LDA predicts that BaSr2S3 [Immm] has a computed band gap of 1.50 eV.
DD-PBE0 predicts that Cs₆OSe₂ [#164] has a computed band gap of 3.48 eV.
HSE06 predicts that InAl₂P₂N [#44] has a computed band gap of 1.81 eV.
HISS gives Mg₂Cd₂Zn₂SeS₅ [#1] a computed band gap of 3.50 eV.
HSE06+D3(BJ) predicts that Sc3Br2ClI6 [Cm] has a computed band gap of 3.36 eV.
SCAN predicts that TiAgB [#63] has a computed band gap of 0.00 eV.
r2SCAN+rVV10 predicts that BaAuGa3 [I4mm] has a computed band gap of 0.00 eV.
HSE06 gives MnC2N2S2 [P-1] a computed band gap of 3.51 eV. Measurements on MnC2N2S2 (C2/m) find a band gap of 4.2 eV (powder, diffuse reflectance).
HSE06 gives YScW₁₀ [#12] a computed band gap of 0.00 eV.
HISS gives Ba₂AgAsO₆ [#87] (in the unit cell of Ba₂AgSbO₆) (remark: doubtful: the k-points may have missed a band edge, or a crossing of bands) a computed band gap of 2.07 eV.
HSE06 gives InAlP2 [P-4m2] a computed band gap of 2.29 eV. Experimentally, In0.5Al0.5P (zincblende random alloy, F-43m) has a smallest direct gap of 2.6 eV (film, low-temperature optical absorption).
r2SCAN+SOC predicts that GaAl5 [P-6m2] has a computed band gap of 0.00 eV.